- CaMgTi2O6 (R-3): the static χ⁽²⁾, static, by perturbation theory largest static d for like polarisations 0.00 pm/V, powder-averaged static d 0.00 pm/V
- cesium sodium gallium arsenide (Cs2NaGaAs2) (Ibam, orthorhombic): r2SCAN+rVV10 volume 30.7 Å³ per atom
- rubidium gold oxide (RbAuO2) (Cmcm, orthorhombic): r2SCAN+rVV10 volume 20.6 Å³ per atom [lab value: volume = 20.89 Å³/atom (diffraction)]
- NaH2Se(SeH) (P21, monoclinic): r2SCAN electronic permittivity by r2SCAN 3.38
- RbB2F7 (P2): r2SCAN+rVV10 net moment 0.00 μB per atom
- CoPtO2 delafossite: r2SCAN+U density 11.57 g/cm³, energy above competing phases -46 meV/atom, states at Fermi level 0.09 per eV per atom
- α-TiNI (Pmmn): r2SCAN+D4 theoretical excess of a free layer's least direct gap over its band gap 0.00 eV, depth of a free layer's highest filled level below the vacuum's 5.56 eV, step in the vacuum level across a free layer 0.00 eV, theoretical excess of a free layer's band gap over the crystal's 0.08 eV, net moment of a free layer 0 μB per nm²
- scandium tantalum oxide (ScTaO4) (C2/m, monoclinic): r2SCAN density 5.87 g/cm³, energy above competing phases 29 meV/atom, cohesive energy 7.34 eV/atom
- strontium thallium arsenide (SrTlAs) (Pnma, orthorhombic): r2SCAN+rVV10 density 6.90 g/cm³, cohesive energy 3.26 eV/atom
- MoI2F6 (Fmmm): r2SCAN, for the best-conducting or the mean polarisation photon energy at which transitions between bands give an ε2 of 1 for the best-conducting or the mean polarisation 0.50 eV, energy of the lowest plasmon for the best-conducting or the mean polarisation 3.03 eV
- PdAsS (P213, cubic): PBEsol volume 17.3 Å³ per atom [lab value: volume = 17.56 Å³/atom (diffraction)]
- Cd2IBr3 (Pmn21, orthorhombic): HSE06+D3 theoretical least direct gap 2.72 eV, density 5.49 g/cm³, energy above competing phases 35 meV/atom
- scandium indium tin carbide (Sc2In6SnC) (R-3m, rhombohedral): r2SCAN density 6.55 g/cm³, energy above competing phases 87 meV/atom, cohesive energy 3.57 eV/atom, states at Fermi level 0.51 per eV per atom
- intermetallic K2LiPb6 (P-3m1, trigonal): PBEsol with the coupling to phonons Sommerfeld coefficient γ 11.28 mJ/(mol K²)
- lutetium cadmium indium sulfide (LuCd2InS4) (P-3m1, trigonal): DD-r2SCANH with spin-orbit coupling excess of the least direct gap over the band gap by DD-r2SCANH 0.16 eV
- AcPt (Pnma): PBEsol, quasi-harmonic to first order mean linear thermal expansion from 300 to 1000 K by PBEsol 11.4 10⁻⁶/K, mean linear thermal expansion at 300 K by PBEsol 11.2 10⁻⁶/K, mean Grüneisen parameter at 300 K by PBEsol 1.83
- KNa2BP2 (P21/c, monoclinic): r2SCAN+rVV10 density 1.79 g/cm³, energy above competing phases 4 meV/atom, cohesive energy 3.27 eV/atom
- KSb(PO4)2 (R-3, rhombohedral): r2SCAN with independent particles and HSE06's gap electronic permittivity by independent particles 2.63, Abbe number 54.3, spread of the onset of absorption between polarisations 0.16 eV, absorption coefficient at 589 nm 0.00 per μm
- calcium palladium copper arsenide (CaPd2CuAs) (P4/nmm, tetragonal): r2SCAN+rVV10 net moment 0.00 μB per atom
- lithium silver hydride (Li4AgH3) (I4mm, tetragonal): r2SCAN width of the clear window above the lowest plasmon 0.28 eV, width of the hyperbolic range of photon energy 1.23 eV, chroma C* 30, lightness L* 47, redness a* 28, yellowness b* -11
- AgCdPS4 (I-4): r2SCAN+rVV10 energy of formation -0.41 eV per atom
- Ho2CF2 (P-3m1, trigonal): r2SCAN (remark: 4f moments left out) net moment 0.00 μB per atom
- niobium nitride (NbN) (R-3m, rhombohedral): r2SCAN net moment 0.00 μB per atom
- Nb3TeI7 (P3m1, trigonal): HSE06 theoretical band gap 1.17 eV